cubic CoCu3Al4 (space group Im-3m, cubic) by r²SCAN → volume 12 Å^3/atom
tetragonal molybdenum(V) oxide (space group I-4, tetragonal), (120) face by r²SCAN → work function 4.7 eV
MgZnSn2O6 (space group R3) by r²SCAN → rigidity modulus 69 GPa, elastic modulus 181 GPa
Na2CuAlP2 (space group Ibam) by r2SCAN+rVV10 → K0 55 GPa
orthorhombic ordered Cu2Se2.5S0.5 (space group Pmmn, orthorhombic) by r²SCAN → K0 72 GPa
spinel cadmium aluminum selenide, (210) face by r2SCAN+rVV10 → E_surf 0.7 J/m2
YCu2Ga3 (space group P6/mmm), (30-31) surface by r2SCAN+rVV10 → work function 4.2 eV
monoclinic ScNb3O9 (space group P2_1/m, monoclinic), (100) face by r²SCAN → ionization energy 8.2 eV
MnPt2Se6 (space group C2/m) by r2SCAN+rVV10 → E_f -0.5 eV per atom
tetragonal Pd7In (space group I4/mmm, tetragonal), (114) face by r²SCAN (remark: on (114), next to Pd) → H2S dissociation barrier relative to the adsorbed molecule at the r2SCAN level 0.06 eV, dissociative chemisorption energy of H2S with fragments on neighbouring sites at the r²SCAN level -1.75 eV, r2SCAN transition-state energy for H2S dissociation -0.808 eV
tetragonal MgTa2Ru3 (space group P4/mmm, tetragonal) by r²SCAN → elongation of the equilibrium crystal shape 1, ECS flatness 1.34, percentage area of the main crystallographic form in the equilibrium habit 26 %, Wulff-averaged surface energy 2.40 J/m2, ΔEf (5 nm particle) -0.179 eV per atom, sphericity (Wulff construction) 0.93
RuRh2 (space group I4/mmm) by r²SCAN → K0 298 GPa
tetragonal Sr2CuO4 (space group I4/mmm, tetragonal) by r²SCAN → elongation of the equilibrium crystal shape 1, ECS flatness 1.43, percentage area of the main crystallographic form in the equilibrium habit 42 %, Wulff-averaged surface energy 0.838 J/m2, ΔEf (5 nm particle) -1.927 eV per atom, sphericity (Wulff construction) 0.87
hexagonal hafnium mononitride (space group P6_3/mmc, hexagonal), (10-12) face by r²SCAN → work function 3.6 eV; vs expt.: HfN (Fm-3m): work function = 3.7 eV
Lu6WO12 (space group R-3) by HSE06 → theoretical lowest direct bandgap 4.59 eV, density 9.68 g/cm^3, formation energy ΔEcp relative to the most competing phases -8 meV/atom
rhombohedral Ca3MoO6 (space group R-3, rhombohedral) by r²SCAN → density 3.76 g/cm^3, formation energy ΔEcp relative to the most competing phases -1 meV/atom, cohesive energy per atom 5.83 eV per atom
orthorhombic La3Ni3Ga (space group Cmcm, orthorhombic) by r²SCAN → net magnetic moment μ 0.0 μB/atom
orthorhombic Mg2AsN3 (space group Imm2, orthorhombic) by r²SCAN → density 3.80 g/cm^3, formation energy ΔEcp relative to the most competing phases 89 meV/atom, cohesive energy per atom 4.01 eV per atom
monoclinic Mg2Fe2Ge2N (space group C2/m, monoclinic), spin-unpolarized by r²SCAN → density 5.35 g/cm^3, cohesive energy per atom 3.69 eV per atom, Fermi-level density of states 0.42 per eV per atom
cubic LiBa4Ta3O12 (space group Im-3m, cubic) by r²SCAN → volume 14 Å^3/atom; vs expt.: LiBa4Ta3O12 (P63mc): volume = 13.91 Å³/atom (diffraction)
tetragonal BaRhSn (space group P4/nmm, tetragonal), neutral Sn vacancy, Sn-rich chemical potentials by r²SCAN → formation enthalpy 1.9 eV
AgZn2InPo4 (space group I-42m) by r2SCAN+rVV10 → E_f -0.2 eV per atom
trigonal Bi3Te2Se (space group P-3m1, trigonal), neutral Bi vacancy by r2SCAN+rVV10 → vacancy-induced change in total magnetic moment 0.00 Bohr magnetons
monoclinic Ag8In7HfTe8Se8 (space group C2, monoclinic) by r2SCAN+rVV10 → volume 31 Å^3/atom
monoclinic Cu2SnSeS2 (space group Cc, monoclinic) by HSE06 → E_f -0.4 eV per atom
orthorhombic Na2FeCl4 (space group Pbam, orthorhombic) by r2SCAN+U+rVV10 → site magnetic moment (max.) 3.60 Bohr magnetons, saturation magnetisation μ_0M_s 0.00 T, min(E_non-FM) − EFM -1 meV per magnetic atom
orthorhombic perovskite bismuth indate (space group Pna2_1, orthorhombic) by r2SCAN (on a learned potential's structures, which DFT didn't relax again where its forces were small, with any size correction from that potential's own relaxations) → migration energy for vacancy-mediated O diffusion along the most favorable pathway 0.52 eV
CuGaTeS (space group Cc) by HSE06 → theoretical bandgap 1.6 eV
rhombohedral barium carbonate (space group R3m, rhombohedral) by r²SCAN → E_f -2.4 eV per atom; vs expt.: BaCO3 (witherite, Pnma): formation enthalpy = -1216.3 kJ/mol, or -2.5212 eV/atom (298 K)
La2MgMoO6 (space group P-1) by r2SCAN+U → K0 152 GPa
monoclinic hafnia, Y-on-Hf substitution by r2SCAN, against HSE06's band edges → acceptor charge transition level referenced to the VBM 0.76 eV, deepest defect level measured from the nearest band edge 0.76 eV
Ruddlesden–Popper Ba3Zr2O7 by a search for surface states (r2SCAN) → theoretical in-gap extent of occupied surface states above the bulk VBM 0.00 eV